Computed values

## CdZrO3 [R3c], +3% uniaxial strain along [1-100]
PBEsol results
unit-cell edge length a: 5.658 Å
length of lattice vector c: 14.33 Å
crystal density: 6.447 g cm⁻³
average nearest-neighbour interatomic distance: 2.090 Å
shortest Cd–X distance (X in the first shell): 2.218 Å
d_max from Cd to its first coordination shell: 2.543 Å

## LiPb2O6I [Fm-3m], +1.5% biaxial strain in the (111) plane
PBE results
unit-cell edge length a: 8.134 Å
crystal density: 7.954 g cm⁻³
average nearest-neighbour interatomic distance: 2.107 Å
shortest O–X distance (X in the first shell): 1.907 Å
d_max from O to its first coordination shell: 2.161 Å
ε_⊥ (normal to the (111) plane): -1.034 %

## AlBN2 [P3m1], +2.4% uniaxial strain along [0001]
PBEsol results
unit-cell edge length a: 2.839 Å
length of lattice vector c: 4.781 Å
crystal density: 3.273 g cm⁻³
average nearest-neighbour interatomic distance: 1.654 Å
shortest B–X distance (X in the first shell): 1.538 Å
d_max from B to its first coordination shell: 1.538 Å

## CaBi2SnO6 [R-3]
PBE results
unit-cell edge length a: 6.099 Å
length of lattice vector c: 14.50 Å
crystal density: 7.173 g cm⁻³
average nearest-neighbour interatomic distance: 2.174 Å
shortest O–X distance (X in the first shell): 2.103 Å
d_max from O to its first coordination shell: 2.500 Å

## In6Te7 [P21/m], at 6 GPa
PBEsol results
unit-cell edge length a: 9.520 Å
length of lattice vector b: 4.175 Å
length of lattice vector c: 17.75 Å
crystal density: 7.591 g cm⁻³
average nearest-neighbour interatomic distance: 2.874 Å

## HfZr3C4 [C2/m]
PBE results
unit-cell edge length a: 11.01 Å
length of lattice vector b: 3.320 Å
length of lattice vector c: 5.749 Å
crystal density: 8.028 g cm⁻³
average nearest-neighbour interatomic distance: 2.340 Å
angle β between the conventional lattice vectors a and c: 100.0 °

## Sc2InAlN4 [R-3m]
PBEsol results
unit-cell edge length a: 3.145 Å
length of lattice vector c: 30.36 Å
crystal density: 5.512 g cm⁻³
average nearest-neighbour interatomic distance: 2.190 Å
shortest Sc–X distance (X in the first shell): 2.207 Å
d_max from Sc to its first coordination shell: 2.230 Å

## PtPdSe4 [P2_1/c], +1% uniaxial strain along [010]
rev-vdW-DF2 results
unit-cell edge length a: 5.918 Å
length of lattice vector b: 7.869 Å
length of lattice vector c: 5.777 Å
crystal density: 7.622 g cm⁻³
average nearest-neighbour interatomic distance: 2.448 Å
shortest Se–X distance (X in the first shell): 2.439 Å

## SnSi3 [P-4m2], +1.5% biaxial strain in the (001) plane
PBE results
unit-cell edge length a: 4.121 Å
length of lattice vector c: 5.721 Å
crystal density: 3.468 g cm⁻³
average nearest-neighbour interatomic distance: 2.470 Å
shortest Sn–X distance (X in the first shell): 2.594 Å
d_max from Sn to its first coordination shell: 2.594 Å

## GaN5O14 [I-4], +3% biaxial strain in the (001) plane
r²SCAN+D3(BJ) results
unit-cell edge length a: 9.463 Å
length of lattice vector c: 5.616 Å
crystal density: 2.402 g cm⁻³
average nearest-neighbour interatomic distance: 1.267 Å
shortest Ga–X distance (X in the first shell): 1.877 Å
d_max from Ga to its first coordination shell: 1.877 Å
lab value: unstrained GaN5O14 (I-4): a = 9.277, c = 6.115 Å (single crystal, 298 K, single-crystal X-ray diffraction)

## SnGeSe4 [I-4]
PBE results
unit-cell edge length a: 6.191 Å
length of lattice vector c: 10.03 Å
crystal density: 4.383 g cm⁻³
average nearest-neighbour interatomic distance: 2.426 Å
shortest Sn–X distance (X in the first shell): 2.587 Å
d_max from Sn to its first coordination shell: 2.587 Å

## B2 AlRu, -2% uniaxial strain along [111]
PBEsol results
unit-cell edge length a: 2.966 Å
crystal density: 8.152 g cm⁻³
average nearest-neighbour interatomic distance: 2.526 Å
shortest Ru–X distance (X in the first shell): 2.526 Å
d_max from Ru to its first coordination shell: 2.583 Å
strain averaged over the two transverse directions: 0.478 %
lab value: unstrained AlRu (Pm-3m): a = 2.992 Å (diffraction); unstrained AlRu (B2, Pm-3m): density = 7.95 g/cm³

## Sr3Zr3In2N2 [P-4m2]
PBEsol results
unit-cell edge length a: 4.775 Å
length of lattice vector c: 9.560 Å
crystal density: 6.051 g cm⁻³
average nearest-neighbour interatomic distance: 2.520 Å
shortest In–X distance (X in the first shell): 3.211 Å
d_max from In to its first coordination shell: 3.554 Å

## Ga2AlAs2Sb [I-4m2], +0.5% biaxial strain in the (001) plane
PBE results
unit-cell edge length a: 4.206 Å
length of lattice vector c: 17.54 Å
crystal density: 4.687 g cm⁻³
average nearest-neighbour interatomic distance: 2.541 Å
shortest Al–X distance (X in the first shell): 2.511 Å
d_max from Al to its first coordination shell: 2.511 Å

## PbCoF5 [P21/c]
PBE+U results
unit-cell edge length a: 5.683 Å
length of lattice vector b: 10.76 Å
length of lattice vector c: 7.931 Å
angle β between the conventional lattice vectors a and c: 109.6 °

## Sn4S3Se [Cmmm], +0.75% biaxial strain in the (001) plane
PBEsol results
unit-cell edge length a: 8.251 Å
length of lattice vector b: 11.68 Å
length of lattice vector c: 4.076 Å
crystal density: 5.497 g cm⁻³
average nearest-neighbour interatomic distance: 2.885 Å
shortest S–X distance (X in the first shell): 2.858 Å